compound  space group  system  method  remark  result  observed
Ga3 Zn1 Zr4  Pmm2  -  r2SCAN meta-GGA  -  magnetic moment per atom 0.00 μ_B/atom  -
Au3 Sb4 Sm3  I-43d  -  r2SCAN+rVV10  -  volume 24.7 Å³ per atom  -
Ba1 Ca1 Sn1  Pnma  -  r2SCAN meta-GGA  -  formation energy from the elements -0.83 eV/atom  -
(132)-oriented Mg5 S1 Te4 surface  I-4  -  r2SCAN+rVV10  -  γ_surf 0.51 J m⁻²  -
Cr3 O28 P8 W1 Zn4  P1  -  r2SCAN+U  -  volume 11.3 Å³ per atom  -
Mg9 Si5  P63/m  -  r2SCAN meta-GGA  -  ρ 2.20 g/cc; decomposition energy ΔEd (compound minus competing phases) 70 meV per atom; cohesive energy 2.89 eV/atom  -
monoclinic SrAl2O4  -  Zn_i center  the study of a defect (r2SCAN, against HSE06's band edges)  -  defect formation energy (DFE) with EF at the center of the band gap, under defect-favoring growth conditions 0.90 eV; energy to form the interstitial from its elemental reservoir at a mid-gap Fermi level 0.90 eV  -
O5 Sc2 Ti1  Cmc21  -  HSE06 hybrid DFT  -  min[E_CB2(k) − E_CB1(k)] for k near the CBM (HSE06, up to 5 eV) 0.00 eV  -
Sb1 Sc5 Te5  C2/m  -  r2SCAN meta-GGA  -  G 36 GPa; E 90 GPa  -
(101)-oriented Be2 S3 Zn1 surface  Cc  -  r2SCAN meta-GGA  -  γ_surf 0.62 J m⁻²  -
La10 Sb3 Sn3  P-62m  -  r2SCAN+rVV10  -  calculated band gap 0.00 eV  -
(11-20)-oriented N2 Zr3 surface  R-3c  -  r2SCAN meta-GGA  -  γ_surf 2.36 J m⁻²  -
half-Heusler HfRuSb  -  species: O2  r2SCAN meta-GGA  -  energy released on O2 uptake 10.34 eV per molecule; first-step O2 uptake by mass 1.2 %  -
Ir7 Ni1  Fm-3m  -  r2SCAN meta-GGA  -  ρ 20.95 g/cc; decomposition energy ΔEd (compound minus competing phases) 19 meV per atom; cohesive energy 6.80 eV/atom; total DOS at the Fermi energy 0.74 per eV per atom  -
CdZn3S4  P-43m  -  G0W0 with the Wannier-Mott model (from r2SCAN)  with the binding by the Wannier-Mott model  calculated optical energy gap from BSE on top of G0W0 3.21 eV; G0W0-BSE energy of the first direct exciton 3.21 eV  Cd0.25Zn0.75S (alloy, P63mc): band gap 3.2 eV (film, optical absorption)
(0001)-oriented Hf1 Se1 surface  P-6m2  -  r2SCAN+rVV10  -  γ_surf 1.74 J m⁻²  -